Simulation summary

Formula; Space group; System; experimental value; Functional; Remark; Result
MoCl5 adsorbed on bare bixbyite Y2O3(111); -; coverage 0.52 per nm², intact; -; r2SCAN+rVV10; at best metastable, as a reacted form is lower in r2SCAN+rVV10; "net Bader charge on the adsorbate -0.64 e; vacuum level shift on adsorption 0.67 eV; magnitude of the adsorbate's Hirshfeld spin moment 1.03 μB"
(101)-oriented α-cristobalite SiO₂ with a single-silanol surface concentration of 4.9 × 10¹⁴ cm⁻²; -; "surface O atom (bonded to H and Si, and to Hf of the adsorbate; level with the adsorbate-free surface's top heavy atom) beside the adsorbed product of the step O-Hf(NEtMe)3* + H2 → O-HfH(NEtMe)2* + HNEtMe (earlier: Hf(NEtMe)4 binds at O-H and loses NEtMe as HNEtMe), coverage 0.61 × 10¹⁴ cm⁻²"; -; r2SCAN+rVV10; the product may have lower forms; "bond length O-H 0.97 Å; bond length O-Si 1.65 Å; bond length O-Hf (to the adsorbate) 2.52 Å"
gaseous tris(dimethylamido)bismuth (Bi(NMe2)3); -; Bi atom (bonded to 3 N), isolated molecule; -; RPBE ΔSCF on r2SCAN+rVV10 geometries; "its lab check passed, but lacked some of these elements; its calibration, in a metal, may not carry over"; core-level Bi 4f7/2 binding energy (from the vacuum level, calibrated to one measured line) 163.67 eV
gas-phase dissociation GaMe(NH2)2 → Ga(NH2)2 + CH3; -; -; -; PBE0-D3(BJ)//ωB97X-D3(BJ); not checked against measurements; bond dissociation energy at 0 K 3.26 eV
HfO2 on Ge(001); -; model's 72 Ge atoms bonded to four Ge in the Ge in a stack; -; PBEsol on HSE06 geometries; "atoms' shifts narrowly missed their lab check; one small model of the interface"; "mean initial-state Ge 2p binding-energy shift (relative to the mean line inside the Ge) -0.03 eV; lowest initial-state Ge 2p binding-energy shift (relative to the mean line inside the Ge) -0.24 eV; highest initial-state Ge 2p binding-energy shift (relative to the mean line inside the Ge) 0.21 eV"
monoclinic HfO₂(1̄11) hydroxylated to 2.3 bridged and 2.3 terminal OH groups/nm²; -; "surface O atom (bonded to 3 Hf, and to Hf of the adsorbate; 1.0 Å below the adsorbate-free surface's top heavy atom) beside the adsorbed product of the step (O)2Hf(C5H5)(NMe2)* + H2O → (O)2Hf(C5H5)(OH)* + HNMe2 (earlier: HfCp(NMe2)3 binds at O-H and loses NMe2 as HNMe2, then the grafted group loses NMe2 as HNMe2 to another O-H), coverage 0.76 × 10¹⁴ cm⁻²"; -; r2SCAN ΔSCF on r2SCAN+rVV10 geometries; "its lab check passed, but had no case like this; the product may have lower forms"; "core-level O 1s binding energy (from the vacuum level of the adsorbate-free surface, calibrated to one measured line) 535.40 eV; core-level O 1s binding-energy shift (relative to the substrate's own line) 0.19 eV; initial-state part of the O 1s shift (relative to the substrate's own line) 0.22 eV; final-state (screening) part of the O 1s shift (relative to the substrate's own line) -0.03 eV"
amorphous mixed oxide of indium, gallium and zinc in the atomic proportions 1:1:4; -; "H atom (neighbours Zn at 1.73 Å (which has 4 O), Zn at 2.02 Å (5 O); nearest O at 2.45 and 2.50 Å) with the most spin in its sphere at interstitial H (charge 0; as H on metal; nearest metals Zn at 1.7 Å, Zn at 2.0 Å, Zn at 3.0 Å, Zn at 3.2 Å and In at 3.3 Å)"; -; DFT-r2SCAN; "a learned potential made the glass; the structure isn't a minimum in HSE06; this form is never the stable one in HSE06"; net s spin on the atom (in its PAW sphere) 0.218 electrons
Si₄O₅N₂ glass; -; one Ar atom, lowest-energy interstitial site of one cell, centre 2.71 Å from the nearest pristine host atom, shortest contact with the host Ar···O 2.85 Å; -; PBE0-D3(BJ) on r2SCAN+rVV10 geometries; "not checked against measurements; a learned potential made the glass"; solution energy (from the free gas, negative if bound) 0.04 eV
monoclinic HfO2(010) between TiN(001) electrodes with 3.7 more O per nm²; -; "Ti atom (bonded to 6 N at 2.10 to 2.15 Å; 4.2 Å into the electrode from the electrode's outer plane) in a stack"; -; r2SCAN ΔSCF; "atoms' shifts narrowly missed their lab check; one small model of the interface"; "core-level Ti 2p3/2 binding energy (from the Fermi level, calibrated to one measured line) 454.97 eV; core-level Ti 2p binding-energy shift (relative to the mean line inside the electrode) 0.01 eV"
ZnO; -; Ni on the Zn site (Ni_Zn), charge +1, spin 3/2, about C3v symmetry, nucleus: Zn with 4 O at 1.95 to 2.03 Å, 3.25 Å from the atom with the most spin, mean of 6 alike; -; r2SCAN on HSE06 geometries; the isotropic part lacks core polarization; "isotropic ⁶⁷Zn hyperfine coupling a -1.28 MHz; axial ⁶⁷Zn hyperfine coupling b (A∥ = a + 2b) 0.32 MHz"
elementary step TiBr₄* + * → TiBr₃* + Br* on Al₃Ti(110) with Al termination; -; -; -; RPBE//rev-vdW-DF2; "this method puts whole depositions too far uphill; the program warned about an electronic state"; reaction energy (each species adsorbed separately) 0.01 eV
gaseous V(CH3)Cl3; -; -; -; ωB97M-V//ωB97X-D3(BJ); -; ground-state spin multiplicity 2
gas-phase dissociative electron attachment e⁻ + Hf(EtCp)(NMe2) → Hf(EtCp) + NMe2⁻; -; -; -; PBE0-D3(BJ)//ωB97X-D3(BJ); not checked against measurements; thermochemical threshold energy at 0 K 3.37 eV
amorphous mixed oxide of indium, gallium and zinc in the atomic proportions 2:1:2; -; "Ga atom (bonded to 4 O; 3.19 Å from the defect) at interstitial H (charge -1; as H on metal; nearest metals Ga at 1.6 Å, Ga at 2.1 Å, Zn at 2.9 Å, Ga at 3.2 Å and Ga at 3.2 Å)"; -; DFT-r2SCAN; "not checked against measurements; a learned potential made the glass; usually not the lowest form at this charge; without the cell's charged background, about 0.2 eV higher per unit of positive charge; with the core hole its sign may differ"; "initial-state Ga 1s binding-energy shift (relative to its element's mean in the defect-free film) -0.05 eV; initial-state Ga 1s binding-energy shift (relative to the same atom without the defect) -0.02 eV"
gaseous Ga(NEtMe)2; -; name: bis(ethylmethylamido)gallium; -; B2GP-PLYP-D3(BJ)//ωB97X-D3(BJ); not checked against measurements; "vertical ionization energy 6.86 eV; adiabatic ionization energy 5.77 eV; vertical electron affinity 0.94 eV; adiabatic electron affinity 1.60 eV; anion vertical detachment energy 1.94 eV"
amorphous TiO2 with 4.1 OH per nm²; -; inhibitor layer of butylphosphonic acid (bound by BuPO3H2 + OH* → PC4H10O3* + H2O), 1.46 nm² cell; -; r2SCAN+rVV10; "this method missed its lab check on layers' densities and losses; one patch of a glass that a learned potential made"; saturation coverage (until sites run out or further molecules gain over 1.1 eV less than the first) 3.4 molecules per nm²
amorphous InGaZnO4; -; "O atom (bonded to 1 In, 1 Ga and 2 Zn; 3.23 Å from the defect) at interstitial H (charge -1; as H on metal; nearest metals Ga at 1.6 Å, Zn at 1.8 Å, Zn at 2.9 Å, Ga at 3.1 Å and Zn at 3.5 Å)"; -; DFT-r2SCAN; "not checked against measurements; a learned potential made the glass; usually not the lowest form at this charge; includes a lasting rearrangement of the glass; without the cell's charged background, about 0.2 eV higher per unit of positive charge; with the core hole its sign may differ"; "initial-state O 1s binding-energy shift (relative to its element's mean in the defect-free film) -0.37 eV; initial-state O 1s binding-energy shift (relative to the same atom without the defect) -0.38 eV"
NH₃(ads) → NH₂(ads) + H(ads) on Ru(0001) at an O precoverage of 11.8 nm⁻²; -; surface cell area 1.02 nm²; -; harmonic transition-state theory on rev-vdW-DF2; "this method missed its lab check on clean surfaces' barriers; any barrier to entering the layer is left out"; log10 of the reaction probability per collision from the gas (300 °C, if the layer doesn't block it) -4.2
Sc-doped layered hexagonal AlN (25% of cation sites, layers held flat); -; epitaxially strained to the (0001) plane of the wurtzite phase at -1% biaxial strain, single Al₃₆Sc₁₂N₄₈ SQS; -; DFT-PBEsol; not checked against measurements; "lattice constant a 3.194 Å; lattice constant c 4.493 Å"
cubic diamond (C); -; Zn interstitial migration, path: the lowest for long-range travel, charge +2; -; DFT-HSE06; the same calculation in r2SCAN missed its lab check; "migration volume (positive if pressure raises the barrier) 1.1 Å³; slope of the migration barrier with tensile biaxial strain in the (001) plane -58 meV/%; slope of the migration barrier with tensile strain under uniaxial stress along [110] (minimum over orientations) -144 meV/%; slope of the migration barrier with tensile strain under uniaxial stress along [110] (maximum over orientations) 86 meV/%"
reaction Ni(iPr-amd)2* → Ni(CH3CH(CH3)NC(CH2)NCH(CH3)CH3)(iPr-amd)* + H* on Ni/Si-terminated NiSi(111); -; iPr-amd: N,N'-diisopropylacetamidinate; -; rev-vdW-DF2; this method puts whole depositions too far uphill; reaction energy (each species adsorbed separately) -1.17 eV
splitting of the Si–Si linkage in SiH(SiH₃)₂-SiH₃ (a molecular model of silicon) by the combined action of HF and H₃O⁺ in water; -; microsolvated by 3 additional waters, 1 M etchant with its components preassociated, direct no-adduct channel other than the lowest identified; -; PBE0-D3(BJ)/SMD//B3LYP-D4; this method missed its lab check; Gibbs energy barrier at 25 °C (largest rise from the reactants or any minimum reached first) 153.0 kJ/mol
rutile TiO2 with 1 Hf for Ti in 8 formula units; -; (101) film clamped to the lattice of RuO2, space group P-1; -; r2SCAN+rVV10; "not checked against measurements; for one orientation of the dopants"; "strain energy relative to the stress-free cell 36.1 meV per formula unit; mean in-plane stress (positive if tensile) -8.4 GPa; strain imposed on the film's plane through the basal lattice constant (positive if tensile) -3.35 %; strain imposed on the film's plane through lattice constant c (positive if tensile) 4.00 %"
gaseous TiF(NMe2); -; name: (dimethylamido)fluorotitanium; -; ωB97M-V without VV10//ωB97X-D3(BJ); -; dipole moment 3.31 D
initially bare AlN(10-10), after replacing 1.1 N per nm² by 3 Cl each; -; reaction N(surface) + 3/2 Cl2(g) → 3 Cl(surface) + 1/2 N2(g), 0.93 nm² cell; -; r2SCAN+rVV10; not checked against measurements; mean reaction energy (from zero up to this coverage) -7.35 eV
bare molybdenum(110) versus amorphous Ta₂O₅, OH coverage 4.7 nm⁻²; -; "initial uptake of MoO2Cl2 after the inhibitor butylphosphonic acid (100 Pa; a full layer wherever it stays), precursor pressure at the surface 10 Pa"; -; transition-state theory on rev-vdW-DF2//r2SCAN+rVV10 (no better than guessing on published processes); "this method missed its lab check on sticking probabilities; first steps on ideal surfaces, not a film's selectivity; one patch of a glass that a learned potential made; the slab has a lower form; this approach missed its lab check on selectivity"; log10 of the uptake rate on Mo(110) over that on Ta2O5 (250 °C) -16.3
Cu; Fm-3m; (210) surface, unreconstructed, vicinal to (110); work function = 4.37 eV ((210) face); r2SCAN+rVV10 on rescaled PBEsol geometries; not checked against measurements; work function 4.37 eV
wurtzite InN; P63mc; Ce on In's site; -; DD-RSH-CAM + a hydrogenic model with r2SCAN's band mass; "an unsure finite-size correction; less sure for a partly filled d or f shell; this method missed its lab check"; "transition level above valence band (+1/0) 0.68 eV; transition level below conduction band (+1/0) 0.00 eV"
(0001) surface of β-Si₃N₄ with NH₂ and NH coverages of 6.0 and 6.0 nm⁻²; -; B atom (bonded to 3 F, and to N of the surface) of intact adsorbed BF3, coverage 0.67 × 10¹⁴ cm⁻²; -; PBEsol ΔSCF on r2SCAN+rVV10 geometries; its lab check passed, but had no case like this; core-level B 1s binding energy (from the vacuum level of the adsorbate-free surface, calibrated to one measured line) 197.55 eV
O grain-boundary diffusion in fcc Rh along the Σ5 (310)[001] symmetric tilt boundary; -; -; -; RPBE; the same calculation in r2SCAN missed its lab check; "activation energy including any defect formation (along [001]) 0.62 eV; activation energy including any defect formation (along [1-30]) 0.61 eV; activation energy in the easiest direction minus the bulk's -0.72 eV; activation energy in the easiest direction minus the bulk's, plus the segregation energy -1.99 eV"
BH2 adsorbed on Ni(111); -; -; -; rev-vdW-DF2; this method missed its lab check; formation energy (against BH3(g) and H2(g)) -1.81 eV
hydroxylated monoclinic ZrO₂(1̄11) facet bearing 4.5 bridging OH groups per square nanometer; -; "MoCl5 adsorbed on a full inhibitor layer of acetylacetone (enol) (bound by Hacac + OH* → C5H7O2* + H2O; 3.0 per nm²), cell footprint 1.33 nm², gas pressure set to 10 Pa"; -; transition-state theory on HSE06-D3(BJ)//r2SCAN+rVV10; "not checked against measurements; the adsorbed precursor is ionized, so this holds only at about one per cell; with estimated vibrations"; log10 of the equilibrium fractional coverage by the intact molecule, ignoring reactions (400 °C) -8.4